Simulation summary

tetragonal Co$_{3}$Pt$_{2}$Cu$_{3}$ intermetallic [P-4m2] (+1.5% uniaxial strain along [001]) was studied in DFT-PBEsol, where its density of electronic states g(E) within roughly 0.2 eV on either side of the Fermi level equals 1.082 states/eV per atom, its spin polarization P close to the Fermi level equals -63.59 %, its largest local spin magnetic moment μ$_{spin}$ equals 1.760 μB, its strain-induced change in total energy equals 1.008 meV atom⁻¹ and its applied uniaxial stress (σ > 0 for tension) equals 2.214 GPa.
Within DFT-PBE, fcc titanium is found to have an elastic stiffness c44 of 58.79 GPa.
Within GFN1-xTB (tight binding), h-BN [P63/mmc] is found to have an effective mass of electrons of 0.71 m_0.
orthorhombic RhCu intermetallic [Cmmm] (at 12 GPa) was studied in TPSS, where its density of electronic states g(E) within roughly 0.2 eV on either side of the Fermi level equals 1.187 states/eV per atom and its ⟨v$_{F}$⟩ equals 3.666 10⁵ m/s.
trigonal ordered AgGa$_{0.5}$Al$_{0.5}$O$_{2}$ [P-3m1] was studied in DFT-PBEsol, where its effective mass of electrons equals 0.40 m_0.
monoclinic ordered Sn$_{0.25}$Ge$_{0.75}$Se$_{0.75}$Te$_{0.25}$ [Pm] was studied in DFT (LDA) (remark: doubtful), where its effective mass of electrons equals 0.23 m_0.
Within DFT-PBE, cubic AgMnSi (silver manganese silicide) [F-43m] is found to have a net magnetic moment μ of 1.34 Bohr magnetons per atom.
HfMoN2 [P-3m1] was studied in SevenNet-l3i5 (machine-learned potential), where its volume equals 11.2 Å³/atom.
monoclinic ordered Zr$_{0.5}$Ti$_{0.5}$NbN$_{2}$ [C2/m] (+2% uniaxial strain along [100]) was studied in MACE-MPA-0 (machine-learned potential), where its volume equals 11.0 Å³/atom.
Within DFT-PBEsol, a sheet of HfVS4 (+1.6% uniaxial strain in its plane, at right angles to a shortest lattice vector, other dimensions held) is found to have a net magnetic moment μ of 0.17 Bohr magnetons per atom.
In the lab, BaZr0.5Sn0.5O3 (alloy, Pm-3m) shows a band gap of 4.2 eV (UV-vis diffuse reflectance at room temperature). Within HSE06@PBE, tetragonal Ba$_{2}$ZrSnO$_{6}$ (barium zirconium tin oxide) [P4/mmm] is found to have a theoretical direct band gap of 4.286 eV.
Within GFN1-xTB (tight binding), orthorhombic Ge$_{3}$Si$_{2}$Sn [C222] (+2% biaxial strain in the (001) plane, other dimensions held) is found to have a strain-induced change in total energy of 9.479 meV atom⁻¹ and a mean in-plane stress σ$_{∥}$ (positive = tensile) of 2.951 GPa.
Within PET-OMAD-S (machine-learned potential), trigonal GaAl$_{2}$Sb$_{3}$ (gallium aluminum antimonide) [P3m1] (-2.4% uniaxial strain along [0001]) is found to have a volume of 28.5 Å³/atom.
Zn2Ge2AsP3 [C2] (at 6 GPa) was studied in SCAN, where its orientationally averaged effective hole mass (harmonic average) equals 0.216 m_0.
K4PtNiH4 [P4/mmm] (-3% uniaxial strain along [110], other dimensions held) was studied in B3LYP, where its theoretical direct band gap equals 1.478 eV.
Within DFT-PBE, orthorhombic Hf$_{2}$O$_{8}$SiTi [Cmm2] (+2% biaxial strain in the (100) plane) (remark: doubtful) is found to have a strain-induced change in total energy of 14.60 meV atom⁻¹.